Simulation summary

KYPt2P2 (Pmm2) by DFT (PBE) -> ΔH_f -0.85 eV/atom
NbMoCo6 (P4/mmm) by DFT (PBE) -> ΔH_f -0.10 eV/atom
Pb2AlBiO6 (Fm-3m), external pressure of 4 GPa by DFT (PBE) -> calculated band gap E_g 0.00 eV
alpha-LaC2, external pressure of 2 GPa by DFT (PBE) -> cell volume per atom 16.7 Å³/atom; vs experimental value: LaC2 (I4/mmm) at ambient pressure: volume 16.95 Å³/atom (diffraction)
Pb3Zn2S4Se (R3m) by DFT (PBE) -> ΔH_f -0.57 eV/atom
anti-Ruddlesden-Popper Sr4Sb2O (I4/mmm), +4.5% shear strain between [100] and [001] by DFT (PBEsol) -> calculated min. direct gap 0.977 eV
NaLiNb2O6 (R3) by DFT (PBEsol) -> CBM effective mass 1.20 m0
AlWN2 (P-6m2) by PET-OMAD-S (machine-learned potential) (remark: without LO-TO splitting) -> top zone-centre optical mode 704 1/cm
HfZr2TiS8 (Pmm2) by SCAN -> net spin moment 0.01 μB/atom
Sc3GaP4 (Cm) by DFT (PBEsol) -> lowest ω_opt(Γ) (< 0 if imaginary) 39.00 1/cm
2H-MoTe2 (P6_3/mmc), +3.6% uniaxial strain parallel to [1-100] by r²SCAN+rVV10 -> cell volume per atom 26.2 Å³/atom; vs experimental value: unstrained MoTe2 (P63/mmc): volume 24.96 Å³/atom (diffraction)
Cd2PI (R3m), (0001) in-plane biaxial strain of +1.5% by PET-OMat-S+D3(BJ) (machine-learned potential) -> E_strain 3.981 meV/atom, half-trace of the in-plane stress tensor (compression negative) 1.304 GPa
Sm2S3 (Pnma) by DFT-LDA -> D_calc 6.272 g/cm³, average nearest-neighbor distance 2.751 angstrom, cell parameter a 10.57 angstrom, lattice constant b 3.904 angstrom, lattice parameter c 10.19 angstrom, avg. 1NN shell distance (S site) 2.886 angstrom; vs experimental value: density 5.87 g/cm³ (type A)
FeCo3PtNi3 (P4mm), +2% uniaxial strain parallel to [001] by EAM (force field) -> cell volume per atom 11.4 Å³/atom
alpha-rhombohedral B, (10-10) biaxial strain, ε_∥ = -2.4%, ε_⊥ = 0 by PET-MAD-S 1.6 (machine-learned potential) -> E_strain 13.39 meV/atom, half-trace of the in-plane stress tensor (compression negative) -12.97 GPa
BiSbO4 (Cmmm) by GW (G0W0@PBE) -> calculated min. direct gap 2.663 eV